First-principles data

We ran LDA+SOC on Pd3Rh (No. 221) (remark: doubtful) and found that its mean Fermi velocity ⟨v_F⟩ is 2.538 10⁵ m/s.
When Co2GaAl (No. 123) is calculated with PBEsol+DMFT, the long-time d-shell moment in the paramagnet (maximum over sites) is 0.181 μB, the maximum equal-time d-shell moment is 1.343 μB and the mass enhancement m*/m is 1.443.
When MgMn5SSe5 (No. 8) is calculated with PBEsol+SOC (remark: not the ground state), the density of electronic states g(E) within roughly 0.4 eV on either side of the Fermi level is 0.369 states/eV per atom, the largest single-site spin moment (m_max) is 4.293 μB and the largest magnitude of the atomic orbital moment μ_L is 0.014 μB.
We ran PBEsol on SnGe5C2 (No. 160) and found that its elastic stiffness constant C33 is 211.5 GPa, its elastic stiffness constant C44 is 42.89 GPa, its Hill-averaged Poisson ratio is 0.231, its polycrystalline longitudinal sound velocity is 5.121 km s⁻¹, its polycrystalline shear wave velocity is 3.030 km s⁻¹ and its θ_D from elastic constants is 377.1 K.
When InSnSb (No. 216) is calculated with r2SCAN, the cell volume per atom is 32.3 A^3/atom.
When NbVMo2 (No. 216) is calculated with PBEsol, the cell volume per atom is 15.2 A^3/atom.
When OsAl2 (No. 139) is calculated with HSE06, the theoretical energy band gap is 1.01 eV.
We ran PBEsol on hR24-tungsten triboride and found that its formation energy per atom is -0.32 eV atom⁻¹.
When TiSi5C6 (No. 146) is calculated with PBEsol, the K_0 is 208 GPa.
We ran r2SCAN+D3(BJ)+SOC on CuAg2 (No. 69) (remark: doubtful: the cells may differ in a second way, such as a distortion that only some of them made, so their differences needn't come from the stated change) and found that its cell volume per atom is 15.0 A^3/atom.
When ZnWSe4 (No. 15) is calculated with rVV10 (remark: without LO-TO splitting), the highest phonon wavenumber at q = 0 (without LO–TO splitting) is 258 cm-1.
We ran AM05 on NaAgGa2Te4 (No. 82) and found that its cell volume per atom is 32.7 A^3/atom.
We ran SevenNet-l3i5 (machine-learned potential) on CaMgPH (No. 166) and found that its cell volume per atom is 18.8 A^3/atom.
We ran HSE06 on Na2CdSnTe4 (No. 82) and found that its electron effective mass is 0.26 m_e.
We ran r2SCAN-L on BaCaSi4 (No. 164) and found that its formation energy per atom is -0.38 eV atom⁻¹.
We ran SevenNet-0 (machine-learned potential) on MgRuO4 (No. 30) (-0.8% biaxial strain in the (001) plane) and found that its cell volume per atom is 10.9 A^3/atom.
We ran PBEsol on Ti4ZnInN2 (No. 187) and found that its density of electronic states g(E) within roughly 0.2 eV on either side of the Fermi level is 0.469 states/eV per atom, its arithmetic mean of the Voigt and Reuss shear moduli is 100.7 GPa, its Hill-averaged Young's modulus is 246.6 GPa, its elastic stiffness constant C11 is 283.1 GPa, its elastic stiffness constant C12 is 64.80 GPa and its elastic stiffness constant C13 is 96.70 GPa.
When Sc4RhIn (No. 123) (on the lattice of Hf4RhIn) is calculated with PBEsol (remark: without LO-TO splitting), the highest phonon wavenumber at q = 0 (without LO–TO splitting) is 264 cm-1.
We ran HSE06 on Y2S (No. 186) and found that its cell volume per atom is 25.9 A^3/atom.
When Ag2CoSnS4 (I-42m) (-0.8% biaxial strain in the (100) plane) is calculated with SevenNet-l3i5 (machine-learned potential), the cell volume per atom is 22.9 A^3/atom.
When In6As2PSb3 (C2/m) is calculated with PET-MAD-S 1.6 (machine-learned potential), the polycrystalline shear wave velocity is 1.933 km s⁻¹ and the θ_D from elastic constants is 219.7 K.
In experiments on Ba2OTe (P4/nmm), the volume is 31.49 Å³/atom (200 K, diffraction). We ran PET-OMAD-S (machine-learned potential) on Ba2OTe (P4/nmm) and found that its cell volume per atom is 31.3 A^3/atom.
When B11 AgTi (No. 129) is calculated with HSE06 (remark: doubtful), the mean Fermi velocity ⟨v_F⟩ is 3.757 10⁵ m/s.
We ran PBEsol on Tl3InP2As2 (No. 5) (remark: without LO-TO splitting) and found that its highest phonon wavenumber at q = 0 (without LO–TO splitting) is 302 cm-1.
We ran PBEsol on MgYZn4 (No. 191) and found that its cell volume per atom is 17.7 A^3/atom.
We ran PBEsol on NbSnO4 (No. 198) and found that its theoretical energy band gap is 0.00 eV.
We ran HISS on WTaTiC3 (P-6) and found that its elastic stiffness constant C33 is 863.5 GPa, its elastic stiffness constant C44 is 84.91 GPa, its Hill-averaged Poisson ratio is 0.309, its polycrystalline longitudinal sound velocity is 6.619 km s⁻¹, its polycrystalline shear wave velocity is 3.481 km s⁻¹ and its θ_D from elastic constants is 526.1 K.
In the lab, unstrained BeO (wurtzite, P63mc) shows a band gap of 10.6 eV. When beta-beryllium oxide (+1.2% biaxial strain in the (100) plane) is calculated with HSE06, the theoretical smallest direct gap is 8.915 eV.
We ran AM05 on Ca4SeS5 (Cm) (on the lattice of Ba4SeS5) (remark: doubtful: a control may not isolate what it is meant to, or may not be quite as described) and found that its theoretical smallest direct gap is 1.999 eV.
We ran PBEsol on Na2TlNbO4 (No. 121) (-3% biaxial strain in the (001) plane) and found that its cell volume per atom is 16.5 A^3/atom.
We ran HSEsol on Pt5SiAs (P4/mmm) and found that its lowest zone-centre optic mode frequency (negative when imaginary) is -46.65 cm-1.
We ran rVV10 on MgFePt2 (No. 123) and found that its cell volume per atom is 15.2 A^3/atom.